Computed values

a film of GaP (100) [F-43m] on CaGeN$_2$ (001) [I-42d] was studied in r²SCAN+rVV10 with HSE06 band edges, where its VBO (GaP − CaGeN$_2$) equals 1.13 eV and its CBO (GaP − CaGeN$_2$) equals -0.669 eV.

Pnma NiSi(111) on R-3m Ba2PCl(0001) was studied in r²SCAN+rVV10 (remark: this method failed a lab check: work of separation), where its interface separation energy equals 0.637 J/m^2.

magnesium chromate (Cmcm) was studied in r²SCAN+rVV10, where its atomic volume equals 11.8 Å^3/atom. In experiments on MgCrO4 (Cmcm), the volume is 11.78 Å³/atom (diffraction).

Within r²SCAN+rVV10, P-3m1 ZrS2(0001) on R-3m KLaO2(0001) is found to have an interface separation energy of 0.465 J/m^2, a minimum distance across the interface d$_{min}$ of 3.30 angstrom and an interface dipole of 3.55 eV.